{"formula": "isolated system of one neutral zirconium atom and one neutral lead atom", "case": "lowest electronic state found, classical scattering by the repulsive part of the potential, by centre-of-mass energy", "xc": "scalar-relativistic r2SCAN", "remark": "not checked against measurements", "momentum-transfer cross section (at 100 eV) [Å²]": 5.77, "momentum-transfer cross section (at 300 eV) [Å²]": 3.65, "momentum-transfer cross section (at 1000 eV) [Å²]": 2.08, "momentum-transfer cross section (at 3000 eV) [Å²]": 1.15}
{"formula": "a-InGaZnO₄ at a low density of 4.75 g/cm³", "case": "O atom (neighbours Ga at 1.86 Å (which has 3 O), Zn at 1.88 Å (4 O), In at 2.23 Å (6 O), Zn at 2.31 Å (5 O); 2.87 Å from the defect) at interstitial H (charge -1; as H on metal; nearest metals Ga at 1.6 Å, Zn at 2.4 Å, Ga at 3.3 Å, Zn at 3.4 Å and Zn at 3.5 Å)", "xc": "LAK ΔSCF on r2SCAN geometries", "remark": "not checked against measurements; a learned potential made the glass; usually not the lowest form at this charge; without the cell's charged background, about 0.2 eV higher per unit of positive charge", "core-level O 1s binding-energy shift (relative to its element's mean in the defect-free film) [eV]": -0.11}
{"formula": "RP-structured Sr₂TiO₄", "case": "stress-free, space group I4/mmm, the ideal Ruddlesden-Popper cell's axes a ≤ b, single domain at 0 K and fixed strain", "xc": "r2SCAN+rVV10 with PBEsol's Born charges and ε∞", "remark": "this method missed its lab check", "permittivity between fields of ±1 MV/cm (along b)": 67.4, "polarization induced by 1 MV/cm (along b) [μC/cm²]": 5.88, "energy density stored at 1 MV/cm (along b) [J/cm³]": 2.85}
{"formula": "amorphous multicomponent oxide with In, Ga and Zn cations in a mole ratio of 1:3:2", "case": "O atom (neighbours Ga at 1.85 Å (which has 4 O), Ga at 1.88 Å (4 O), In at 2.12 Å (5 O); 3.12 Å from the defect) at an O vacancy (charge +2; the missing O was bonded to 1 In and 2 Ga; nearest metals Ga at 2.2 Å, In at 2.6 Å, Ga at 3.0 Å, Zn at 3.4 Å and In at 3.5 Å)", "xc": "r2SCAN", "remark": "not checked against measurements; a learned potential made the glass; includes a lasting rearrangement of the glass; without the cell's charged background, about 0.2 eV higher per unit of positive charge; with the core hole its sign may differ", "initial-state O 1s binding-energy shift (relative to its element's mean in the defect-free film) [eV]": 0.29, "initial-state O 1s binding-energy shift (relative to the same atom without the defect) [eV]": 0.55}
{"formula": "fluorinated α-Al₂O₃(0001) (15.3 bridging F/nm²) with adsorbed TiBr₄", "case": "coverage 0.73 per nm², intact", "xc": "RPBE-D3//r2SCAN+rVV10", "remark": "not checked against measurements", "adsorption energy (negative if bound) [eV]": -0.43}
{"formula": "P63mc phase of ZnO incorporating 1.2×10²¹ B atoms per cm³ in place of 2.78% of its Zn atoms", "case": "periodic array of neutral dopants, at the undoped r2SCAN lattice, no spin-orbit coupling", "xc": "LAK on r2SCAN geometries", "remark": "the same calculation in HSE06 missed its lab check", "Fermi level above the valence band edge [eV]": 2.573, "rise of the absorption edge [eV]": 1.246, "optical effective mass of the electrons [m_e]": 0.480, "unscreened plasma energy [eV]": 1.84}
{"formula": "surface reaction NiCl₂(ads) + H(ads) → NiCl(ads) + HCl(ads) on Al/Ni-terminated NiAl(110)", "xc": "optB88-vdW//rev-vdW-DF2", "remark": "this method puts whole depositions too far uphill", "reaction energy (each species adsorbed separately) [eV]": 1.21}
{"formula": "gaseous AlBr3(thf)", "case": "name: tribromo(tetrahydrofuran)aluminium", "xc": "ωB97X-D3(BJ)", "zero-point energy [eV]": 3.388}
{"formula": "clean Rh(111) surface", "case": "N atom (bonded to N) of intact adsorbed N2, coverage 1.01 per nm²", "xc": "PBEsol ΔSCF on r2SCAN+rVV10 geometries", "core-level N 1s binding energy (from the Fermi level, calibrated to one measured line) [eV]": 398.91}
{"formula": "Sc(CH3NC(CH3)NCH2) adsorbed on Al/Sc-terminated Al3Sc(111) precovered with 12.1 N per nm²", "case": "1.16 nm² cell", "xc": "optB88-vdW//rev-vdW-DF2", "remark": "the same calculation in rev-vdW-DF2 missed its lab check on clean surfaces; the surface itself rearranges; the layer rearranges into a lower form than its reference; the layer has a lower arrangement that the search missed; may include a further rebuilding of the surface", "formation energy (against Sc(s), CH4(g), NH3(g) and H2(g)) [eV]": -0.38}
{"formula": "reaction Ta(HN(CH3)2)(N(CH3)2)N* → Ta(N(CH3)2)N* + HN(CH3)2* on N-terminated ε-TaN(10-11)", "xc": "RPBE//rev-vdW-DF2", "remark": "this method puts whole depositions too far uphill", "reaction energy (each species adsorbed separately) [eV]": -0.51}
{"formula": "one Al atom filling a single Ni vacancy 1.7 Å beneath the Ni/Si-terminated (111) facet of NiSi", "case": "axes b < a < c", "xc": "rev-vdW-DF2", "remark": "metastable, as a structure with a displaced host atom lies lower", "height of Al above the clean surface's top atoms [Å]": -1.49, "displacement of Al from the lattice site [Å]": 0.29, "distance from Al to the nearest Si [Å]": 2.44, "distance from Al to the nearest Ni [Å]": 2.50, "Bader charge of Al [e]": 1.74, "largest displacement of a host atom [Å]": 0.51}
{"formula": "diffusion of the Si self-interstitial along the coincidence interface of C54 TiSi2(001) with Ru(0001)", "case": "matched at 1:3 surface cells, rotated by 29.9°, Ru strained by 2% and 1.4%, with a the shortest axis and c the longest", "xc": "PBEsol", "remark": "the same calculation in r2SCAN missed its lab check; an idealized interface", "migration barrier (along [110]) [eV]": 0.13, "migration barrier (in the plane, perpendicular to [110]) [eV]": 0.13, "migration barrier in the easiest direction minus the bulk's [eV]": 0.03, "migration barrier in the easiest direction minus the bulk's, plus the segregation energy [eV]": -0.33}
{"formula": "adsorbate-free β-Ga₂O₃(010)", "case": "O atom (in ClMoO2; bonded to Mo, and to Ga of the surface) of the adsorbed product of the step MoO2Cl2 → MoO2Cl* + Cl*, coverage 0.73 per nm²", "xc": "PBEsol ΔSCF on r2SCAN+rVV10 geometries", "remark": "its lab check passed, but had no case like this; the surface is metastable, as it has a lower form; the product may have lower forms", "core-level O 1s binding energy (from the vacuum level of the adsorbate-free surface, calibrated to one measured line) [eV]": 536.99, "core-level O 1s binding-energy shift (relative to the substrate's own line) [eV]": 0.56}
{"formula": "gas-phase reaction Ti(NHMe)4 → TiH(NHMe)3 + HN=CH2", "xc": "transition-state theory on ωB97M(2)//ωB97M-V", "remark": "not checked against measurements; the saddle lies below the separated products", "log10 of the high-pressure rate constant in s⁻¹ (200 °C)": -8.4, "log10 of the high-pressure rate constant in s⁻¹ (300 °C)": -4.7, "log10 of the high-pressure rate constant in s⁻¹ (400 °C)": -2.1}
{"formula": "otherwise H-terminated Si(110)", "case": "reaction SiF4(g) → SiF3* + F* (dissociative adsorption) at two bonded surface atoms (bare Si and bare Si), 1.25 nm² cell", "xc": "HSE06-D3(BJ)//r2SCAN+rVV10", "remark": "r2SCAN+rVV10 missed its lab check on barriers", "activation barrier (from the adsorbed state) [eV]": 0.54, "transition-state energy (relative to the separated reactants) [eV]": 0.26, "reverse barrier [eV]": 2.19, "overall barrier (largest rise from any state to a later one) [eV]": 0.54}
{"formula": "sinoite (disilicon dinitride oxide)", "case": "complex formed by F on the O site and an interstitial H atom, in its lowest form at each charge", "xc": "r2SCAN", "remark": "not checked against measurements", "lowest principal value of the elastic dipole (positive if it expands the crystal) (charge -2, Fermi level at the valence band top) [eV]": -5.5, "middle principal value of the elastic dipole (positive if it expands the crystal) (charge -2, Fermi level at the valence band top) [eV]": 6.6, "highest principal value of the elastic dipole (positive if it expands the crystal) (charge -2, Fermi level at the valence band top) [eV]": 11.2}
{"formula": "a polycrystalline hcp Ru interconnect line with no liner", "case": "trench twice as deep as wide, 295 K, diffuse walls, grains as long as the conductor is wide", "xc": "r2SCAN + a Boltzmann-Landauer line model", "remark": "not checked against measurements; some of the line model's inputs missed their lab checks; the comparison may favor copper; the functionals differ widely on the bulk resistivity; the grain boundaries' resistance may not be converged", "ratio of its resistance to that of a Cu line with a 2 nm liner (10 nm wide trench)": 0.799, "ratio of its resistance to that of a Cu line with a 2 nm liner (20 nm wide trench)": 1.59, "ratio of its resistance to that of a Cu line with a 2 nm liner (50 nm wide trench)": 2.54}
{"formula": "amorphous SiO2 with 4.1 OH per nm²", "case": "reaction O-H* + MoO2Cl2 → O-MoO2Cl* + HCl at a full inhibitor layer of pinacolborane (bound by HBpin + H* → BC6H12O2* + H2; 2.8 per nm²), 1.45 nm² cell, gas at 10 Pa", "xc": "transition-state theory on ωB97M-V//r2SCAN+rVV10", "remark": "not checked against measurements; one patch of a glass that a learned potential made; the reference layer relaxed to a lower form; the slab has a lower form; with estimated vibrations", "log10 of the net rate per site in s⁻¹, ignoring competing reactions (250 °C)": -11.3, "log10 of the net rate per site in s⁻¹, ignoring competing reactions (400 °C)": -8.8, "log10 of the net rate per site in s⁻¹, ignoring competing reactions (550 °C)": -7.2}
{"formula": "clean Co(0001) surface", "case": "MoO2Cl2 adsorbed, 0.84 nm² cell", "xc": "transition-state theory on rev-vdW-DF2//r2SCAN+rVV10", "remark": "this method missed its lab check on desorption", "Arrhenius activation energy of molecular desorption (250 °C) [eV]": 2.14, "log10 of the rate constant of molecular desorption in s⁻¹ (150 °C)": -7.8, "log10 of the rate constant of molecular desorption in s⁻¹ (250 °C)": -2.9, "log10 of the rate constant of molecular desorption in s⁻¹ (350 °C)": 0.3, "log10 of the rate constant of molecular desorption in s⁻¹ (450 °C)": 2.7}
{"formula": "amorphous In-Ga-Zn oxide (In:Ga:Zn = 2:1:2)", "case": "O atom (bonded to 1 In, 1 Ga and 2 Zn; to 1 In and 2 Zn without the defect; 2.62 Å from the defect) at an O vacancy holding two H (charge 0; as two H on metals; the missing O was bonded to 2 In and 2 Zn; nearest metals In at 2.2 Å, In at 2.2 Å, Zn at 2.6 Å, Zn at 3.1 Å and In at 3.7 Å)", "xc": "r2SCAN", "remark": "not checked against measurements; a learned potential made the glass; with the core hole its sign may differ", "initial-state O 1s binding-energy shift (relative to its element's mean in the defect-free film) [eV]": -0.19, "initial-state O 1s binding-energy shift (relative to the same atom without the defect) [eV]": -0.09}
{"formula": "Ga₂LiPd", "sg": "Fm3̄m", "xc": "PBEsol", "lattice constant a [Å]": 6.082, "experiment": "a = 6.055 Å (diffraction)"}
{"formula": "[Sn(C₂H₃N₃)(H₂O)₃]2+ (solvent: water)", "case": "seesaw, singlet, ligand bound by 1 ring N, protonated at ring N; ligand, in any protonation state: 1,2,4-triazole", "xc": "B3LYP-D4/C-PCM with 12 explicit outer waters", "mean bond length from Sn to the ligand's ring N [Å]": 2.319, "mean bond length from Sn to water [Å]": 2.395, "number of hydrogen bonds donated to the outer waters": 7, "number of hydrogen bonds accepted from the outer waters": 2}
{"formula": "electron-impact ion-pair formation from gas-phase SiCl₂(OSiH₃) yielding SiCl₂⁻ and rearranged SiH₃O⁺", "xc": "B2GP-PLYP-D3(BJ)//ωB97X-D3(BJ)", "remark": "not checked against measurements", "thermochemical threshold energy at 0 K [eV]": 8.85}
{"formula": "oxygen vacancy in amorphous mixed In–Zn oxide, metal ratio In:Zn = 1:5", "case": "150-atom sample no. 5", "xc": "HSE06 (relaxed in HSE06)", "remark": "a learned potential made the glass; not checked against measurements; the highest saddle's energy is only estimated", "long-range migration barrier from the deepest site (charge +2) [eV]": 1.46}
{"formula": "gaseous NO3", "case": "name: the neutral radical of the nitrato ligand", "xc": "CCSD(T)//ωB97X-D3(BJ)", "remark": "not checked against measurements", "vertical ionization energy [eV]": 13.02, "adiabatic ionization energy (the cation is in loosely held pieces) [eV]": 11.28, "vertical electron affinity [eV]": 3.65, "anion vertical detachment energy [eV]": 4.04}
{"formula": "free-standing ZrO₂ slab (parent phase: polar orthorhombic Pca21, orientation: (101), cation layers: 8)", "case": "polar axis c, at -1.5% biaxial strain, bare, faces named by its polarization as cut", "xc": "r2SCAN+rVV10", "remark": "not checked against measurements; the film left that phase as it relaxed, and what it became depends on the search", "mean cation Bader charge in cation layer 7 (counted from the polarization's positive face) [e]": 2.65, "mean cation Bader charge in cation layer 8 (counted from the polarization's positive face) [e]": 2.60}
{"formula": "alpha-tungsten", "case": "diffusion of the Mg_W-Vac_W complex, path: the lowest for long-range travel", "xc": "PBEsol", "remark": "this method missed its lab check", "migration volume (positive if pressure raises the barrier) [Å³]": 0.6, "slope of the migration barrier with tensile biaxial strain in the (110) plane (minimum over orientations) [meV/%]": -84, "slope of the migration barrier with tensile biaxial strain in the (110) plane (maximum over orientations) [meV/%]": 62, "slope of the migration barrier with tensile strain under uniaxial stress along [100] (minimum over orientations) [meV/%]": -9, "slope of the migration barrier with tensile strain under uniaxial stress along [100] (maximum over orientations) [meV/%]": 0}
{"formula": "gas-phase reaction Al(C2H5)2(acac) → Al(CH3C(O)CHC(CH2)O)(C2H5) + C2H6", "case": "acac: acetylacetonate", "xc": "r2SCAN-D4//PBE0-D3(BJ)", "remark": "not checked against measurements", "reaction enthalpy at 298 K [kJ/mol]": 100.0}
{"formula": "wurtzite AlN alloyed with Be at 4.17% of the metal sites and O at 4.17% of the non-metal sites", "case": "stress-free, one quasi-random Al46Be2N46O2 cell", "xc": "PBEsol", "remark": "the same calculation in r2SCAN+rVV10 missed its lab check", "electromechanical coupling kt² [%]": 8.0}
{"formula": "diamond-cubic germanium", "case": "substitutional Au dopant, net spin 0 μB at charge +1 and 1 μB at charge 0", "xc": "DD-r2SCAN", "remark": "the spin is unsure; depends on the cell's size; such values missed their lab check", "vertical emission energy if radiative (electron capture at charge +1) [eV]": 0.58, "vertical photoionization energy (electron release from charge 0) [eV]": 0.65, "vertical emission energy if radiative (hole capture at charge 0) [eV]": 0.06, "vertical photoionization energy (hole release from charge +1) [eV]": 0.13}
{"formula": "capture of a free electron by vapor-phase PH₂(OH) with dissociation to PH₂⁻ + OH", "xc": "ωB97M-V//ωB97X-D3(BJ)", "remark": "not checked against measurements", "thermochemical threshold energy at 0 K [eV]": 2.59}